Benchmark for TmAu (Pm-3m)

Volume: measured: 21.80 Å³/atom (diffraction); 21.73 Å³/atom (diffraction) | calculated: DFT-PBE 23.52 Å³/atom; PBE+D3+U 22.73 Å³/atom; PET-OMat-S (machine-learned potential) 22.41 Å³/atom
Lattice constant a: measured: 3.516 Å (CsCl type, 298 K); 3.52 Å (diffraction) | calculated: DFT-PBE 3.61 Å